Calculated properties

MoFe3 [P63/mmc] by DFT (PBEsol) => volume 11 Å³/atom
C40 VSi2 [P6422] by r2SCAN meta-GGA => formation energy from the elements -0.5 eV/atom; vs experiment: formation enthalpy = -30 kcal/mol (298 K)
Y7Rh5Te8 [Amm2] by r²SCAN+rVV10 => density 6.83 g/cc, E_hull (compound itself excluded from the hull) 19 meV per atom, cohesive energy 5.31 eV/atom
RhAl3 [Pm-3n] by DFT (PBE) => net spin moment 0.0 μB per atom
PrNi2Si2 [I4/mmm] by DFT (PBE) => volume 16 Å³/atom; vs experiment: volume = 15.77 Å³/atom (diffraction)
CsAgO [I4/mmm] by DFT (PBE) => volume 28 Å³/atom; vs experiment: volume = 26.96 Å³/atom (diffraction)
MnFeGe [P-3m1] by r2SCAN meta-GGA => elastic shear modulus 56 GPa, Young's modulus 141 GPa
CsCuSe [Cmcm] by DFT (PBE) => theoretical E_gap 1.5 eV
WGeP [C2/m] by r2SCAN meta-GGA => net spin moment 0.0 μB per atom
FeVTe [F-43m] by DFT (PBEsol) => density 8.22 g/cc, density of states at the Fermi level 0.76 per eV per atom
NaFeSe2 [Pna21] by r2SCAN meta-GGA => maximum local magnetic moment 3.48 Bohr magnetons, magnetisation μ_0M 0.00 T, FM stabilisation energy against the most favourable competing order -455 meV per magnetic atom
HClO [Cc] by r²SCAN+D4 => volume 19 Å³/atom
BaPbCu2F8 [I422] by r2SCAN meta-GGA => net spin moment 0.0 μB per atom
Mn3FeO8 [Cmmm] by r²SCAN+U => formation energy from the elements -1.7 eV/atom
Rb4P2O7 [Cm] by r2SCAN meta-GGA => volume 19 Å³/atom
CsFeO2 [Fd-3m] by spin-polarised G₀W₀@HSE06 => E(lowest unoccupied d) − E_CBM (G₀W₀/HSE06) 0.35 eV
thortveitite-type Co2As2O7, double counting: following, kelvin: 600 by PBEsol+DMFT at 600 K, paramagnetic => DMFT band gap in the paramagnetic phase 3.0 eV, largest long-lived local moment of the paramagnet along a single axis from dynamical mean-field theory 2.9 Bohr magnetons, largest DMFT instantaneous local moment m_inst along the spin quantisation axis 2.93 Bohr magnetons
CdFeO3 [R-3] by r2SCAN meta-GGA => formation energy from the elements -1.3 eV/atom
K2HgIn2O5 [P-1] by r2SCAN meta-GGA => density 6.33 g/cc, E_hull (compound itself excluded from the hull) 5 meV per atom, cohesive energy 3.65 eV/atom
RbKMg2P2 [P4/nmm] by HSE06 hybrid DFT => theoretical smallest valence-to-conduction band separation at the same k-point 2.48 eV
CuSiO3 [Pmma] by r²SCAN+D4 => maximum local magnetic moment 0.71 Bohr magnetons, magnetisation μ_0M 0.00 T, FM stabilisation energy against the most favourable competing order -2.3 meV per magnetic atom
tetragonal SrMoO4 by r²SCANh => theoretical E_gap 5.1 eV
antifluorite Ag2Te [Fm-3m] by HSE06 hybrid DFT => theoretical E_gap 0.1 eV; vs experiment: Ag2Te (P21/c): band gap = 0.03 eV (p-type sample, from transport analysis assuming acoustic phonon scattering (r = 0))
CuMnF5 [P-1] by r²SCAN+U => formation energy from the elements -2.3 eV/atom